{"compound": "ordered CdSe0.5Te0.5", "space_group": "R-3m, no. 166", "method": "DFT (PBEsol)", "volume [Å3/atom]": 24.6}
{"compound": "TaInSr2O6", "space_group": "Fm-3m, no. 225", "method": "PET-OMat-S (machine-learned potential)", "volume [Å3/atom]": 14.1, "observed": "volume = 13.84 Å³/atom (diffraction)"}